Simulation summary

- orthorhombic MgY3Ir2RhZn2 (Amm2): hybrid DFT (HSE06) calculated band gap Eg 0.0 eV
- tetragonal Ca2LaCu (P4mm), (110)-oriented surface, 5.1 Å film: r2SCAN+SOC (remark: doubtful: it includes the strain energy of another functional's geometry) E_surf 0.6 J/m^2
- tetragonal TiAu2Al (P4/mmm), (110)-oriented surface, 4.3 Å film: DFT (r2SCAN) vacuum work function 4.4 eV
- monoclinic In2Ga2STe5 (Cm), (010)-oriented surface, 8.3 Å film: HISS (remark: doubtful: it includes the strain energy of another functional's geometry) E_surf 0.2 J/m^2
- hexagonal BeO (P63/m), neutral missing Be atom, 36-atom cell, Be-rich: hybrid DFT (HSE06) (remark: doubtful: it includes the strain energy of another functional's geometry) formation energy E_f 9.8 eV
- orthorhombic In2Ga3P4As (Imm2): DFT (PBEsol) ΔEf -0.3 eV/atom
- Al5As3Sb2 (Imm2): SCAN (remark: doubtful: it includes the strain energy of another functional's geometry) ΔEf -0.4 eV/atom
- PdF4 (Cmce), sheet, 1 layer: PBEsol+DMFT calculated band gap Eg 0.8 eV
- monoclinic Nb8Fe2PdSb4 (C2), Mo-for-Nb substitution, 1 in 16: DFT (PBEsol) N(E) within ~0.4 eV of EF 0.811 states/eV per atom
- rhombohedral CoPtGe4 (R-3m): DFT (r2SCAN) N(E) within ~0.4 eV of EF 0.286 states/eV per atom
- tetragonal Fe4Pt3Pd (P4/mmm): DFT (PBEsol) N(E) within ~0.4 eV of EF 0.767 states/eV per atom, spin polarisation of the electronic states near the Fermi level -34.60 %, maximum site-projected spin moment 2.923 μB
- tetragonal Np2Pd2In (P4/mbm): DFT (r2SCAN) (remark: not the ground state) N(E) within ~0.2 eV of EF 0.746 states/eV per atom, spin polarisation of the electronic states near the Fermi level 35.73 %, maximum site-projected spin moment 3.862 μB
- monoclinic CsGaSe2 (C2/c), Si-for-Ga substitution, 1 in 8: MS0 (remark: doubtful: it includes the strain energy of another functional's geometry) ΔE_sub 2.1 eV
- HfZrTiS6, Cl substituting for S (next to 2 Hf and 1 Zr) in a sheet, 5.56% Cl: hybrid DFT (HSE06) (remark: doubtful: the run may have ended in a false, metastable or unconverged electronic or spin state) maximum site-projected spin moment 0.792 μB
- Ni2SiO4 spinel: LDA+U maximum site-projected spin moment 1.663 μB [experimental value: Ni2SiO4 (Pnma): ordered moment = 2.03 μB (for Ni, 2 K, neutron powder diffraction)]
- hexagonal BeLa3CrS7 (P63): r2SCAN+rVV10 (remark: not the ground state) maximum site-projected spin moment 2.860 μB
- trigonal IrSF (P3m1), 2D form, 2 layers: DFT (LDA) (remark: doubtful) E_vac − E_CBM 4.0 eV
- cubic FrMnF3 (Pm-3m): DFT (r2SCAN) maximum site-projected spin moment 4.471 μB
- SnSi3Ge2C2 (Pm): PET-OMat-S (machine-learned potential) (remark: doubtful: the cell and its end members may not have kept one structure) SnSi5C2–SnGe5C2 mixing energy (Pmm2 endmembers as reference) 30.59 meV atom⁻¹
- rhombohedral Ti2SbTe2 (R-3m): rVV10 ΔEf -0.5 eV/atom
- L12 NbRu3 (Pm-3m), Gd substituting for Nb, 1 in 8: HISS N(E) within ~0.4 eV of EF 0.609 states/eV per atom, spin polarisation of the electronic states near the Fermi level 4.23 %, total magnetic moment per cell 1.801 μB, maximum site-projected spin moment 7.100 μB
- cubic TcSi (P213), Zn-for-Si substitution, 1 in 16: PET-OMAD-S (machine-learned potential) ΔE_sub 1.9 eV
- orthorhombic Sr3AgIn (Cmcm), (001)-oriented surface, 11.3 Å film: r2SCAN+D3(BJ)-ATM (remark: doubtful) N(E) within ~0.2 eV of EF 0.915 states/eV per atom
- rhombohedral VMoMnFeAl (R3m), In-for-Al substitution, 1 in 7: rMS-RPBEl N(E) within ~0.4 eV of EF 0.593 states/eV per atom